Compound  Space group  System  experimental value  Theory  Remark  Result
BaCaH2S2Sr  I4mm  -  -  HSE06  -  theoretical Eg 3.58 eV
HfNb3Se2  Cm  -  -  r²SCAN  -  crystallographic density Dx 8.43 g/cm^3; formation energy ΔEcp relative to the most competing phases 39 meV atom⁻¹; cohesive energy Ec 5.86 eV/atom; density of states at the Fermi level 0.34 per eV per atom
brannerite CeO6Ti2  -  -  -  r2SCAN+U  -  K0 156 GPa
CuZnGeO4  P21/c  -  -  HSE06  -  theoretical Eg 3.81 eV
MoO6TiZn  Pbcn  start: r²SCAN  -  G0W0 from r2SCAN  -  lowest direct QP gap from one-shot GW starting from r2SCAN 4.08 eV; energy of the minimum direct gap above Eg in r²SCAN-based G₀W₀ 0.00 eV
Au2PdZr(201) surface  Pmmn  -  -  r²SCAN  -  r2SCAN-calculated energy of nondissociative adsorption of H2 -0.30 eV
Cu2O  Pbcm  -  Cu2O (Cu2O type, Pn-3m): shear modulus = 10.3 GPa (293 K, Hill average from single-crystal elastic constants, ultrasonic pulse); Cu2O (cuprite, Pn-3m): Young's modulus = 30.12 GPa  r2SCAN+U+rVV10  -  shear modulus 9 GPa; tensile modulus 26 GPa
BaBiO6RbTe  F-43m  -  -  r2SCAN+rVV10  -  formation energy -1.89 eV/atom
HN47W24  C2  -  -  r2SCANh  -  total magnetic moment per atom 0.00 Bohr magnetons per atom
Se4SiY5(010) surface  Immm  -  -  r²SCAN  -  electron work function 2.69 eV
CuO2Tl  Cmcm  -  -  r2SCAN+rVV10  -  K0 43 GPa
K3NaCu4Se4  P-3m1  -  -  optB86b-vdW  -  formation energy -0.69 eV/atom
CN4Ta5  P63/mmc  point defect V_C^{×}  -  r²SCAN  -  ΔM_tot per vacancy 0.00 μ_B
V13S24  P-31m  -  -  r²SCAN  the magnetic order is undecided  total magnetic moment per atom 0.46 Bohr magnetons per atom
CoCu6Ni8  P-3m1  -  -  r²SCAN  -  K0 196 GPa
CuInSe2  Pna21  -  CuInSe2 (I-42d): shear modulus = 21.81 GPa (polycrystal, 295 K, from pulse-echo speeds of sound), Young's modulus = 58.94 GPa (polycrystal, 295 K, from pulse-echo speeds of sound)  r2SCAN+rVV10  -  shear modulus 23 GPa; tensile modulus 60 GPa